Cs2CaTeS (space group Ima2)
functional: optB88-vdW
calculated bandgap energy: 2.09 eV

Al$_{5}$C$_{3}$N (space group P6$_{3}$mc, no. 186), +2% biaxial strain in the (0001) plane
functional: r²SCAN
calculated bandgap energy: 1.16 eV
experiment: unstrained Al5C3N (alloy, P63/mmc): band gap = 2.2 eV

Hf$_{3}$S$_{5}$Se (space group Cm, no. 8)
functional: HSEsol
calculated E$_{g}$^dir: 1.740 eV
experiment: Hf3S5Se (alloy, P-3m1): band gap = 1.73 eV (300 K, optical absorption edge)

Zn$_{5}$Au (space group P-62m, no. 189)
functional: r²SCAN
frequency of the lowest Γ-point optical mode (negative values denote imaginary frequencies): 86.06 cm-1

Al$_{4}$In$_{3}$P$_{4}$As$_{3}$ (space group R3m, no. 160)
functional: PET-OMat-S (machine-learned potential)
bulk modulus B: 64 GPa

Al$_{3}$B$_{2}$P$_{3}$As$_{2}$ (space group R3m, no. 160), -0.75% biaxial strain in the (0001) plane
functional: HSE06
perpendicular strain ε$_{⊥}$ along the (0001) normal: 0.308 %

Cu$_{5}$Au$_{3}$ (space group Cmmm, no. 65), +2.4% biaxial strain in the (001) plane
functional: HSE06
calculated bandgap energy: 0.00 eV

ordered AlAs$_{0.2}$Sb$_{0.8}$ (space group R3m, no. 160)
functional: HSE06
m$_{e}$*: 0.15 m0